DFT results

Compound & Symmetry & Case & Theory & Remark & Result & lab value \\
\hline
orthorhombic Ag$_2$CuF$_4$ & Cmce & (001) biaxial strain, ε = -0.5% & RS-DDH & - & largest spin moment on one atom 0.783 μB & - \\
tetragonal Ce$_2$Se$_2$BrCl & P$\bar{4}$m2 & uniaxial strain ∥ [001]: +2% & LDA & - & largest spin moment on one atom 0.898 μB & - \\
beta-oxygen (O) & - & (0001) biaxial strain, ε = -1% & TM & - & largest spin moment on one atom 0.801 μB & - \\
monoclinic Fe$_2$As$_2$O$_7$ & C2/m & - & r2SCAN & - & largest spin moment on one atom 3.660 μB & - \\
MnB2GeO6 & R-3 & spins alternating (10-10) planes & HSE06 & - & largest spin moment on one atom 4.516 μB; energy relative to the ferromagnetic start -1.13 meV per Mn atom & - \\
trigonal SnVS$_4$ & P$\bar{3}$m1 & - & HSE06+D3(BJ) & - & largest spin moment on one atom 1.116 μB & - \\
Ba2EuSb2 & P-3m1 & - & WC & - & largest spin moment on one atom 6.852 μB & - \\
UAu2 & Cmmm & +2% biaxial strain in the (001) plane & PBEsol & doubtful: the result may have an error that comes from the set-up or the analysis & largest spin moment on one atom 2.199 μB & unstrained UAu2 (P6/mmm): ordered moment = 1 μB (for U, 2 K, magnetometry and neutron diffraction) \\
U4Te3O4 & I4/mmm & +4.5% uniaxial strain along [001], other dimensions held & r2SCAN & - & largest spin moment on one atom 2.541 μB & - \\
tetragonal MgFeSn & P4/nmm & moments alternating up-down-up-down & PBEsol+SOC & - & largest spin moment on one atom 2.089 μB; largest orbital moment on one atom, in size 0.127 μB; energy relative to the parallel start 79.12 meV per Fe atom & - \\
CsCrSO6 & P312 & spins 120° spiral & PBEsol & - & largest spin moment on one atom 0.966 μB; energy relative to the parallel start -5.631 meV per Cr atom & - \\
monoclinic KLiMnO$_2$ & C2/m & ferromagnetic & PBEsol+SOC & - & largest spin moment on one atom 4.226 μB; largest orbital moment on one atom, in size 0.002 μB & - \\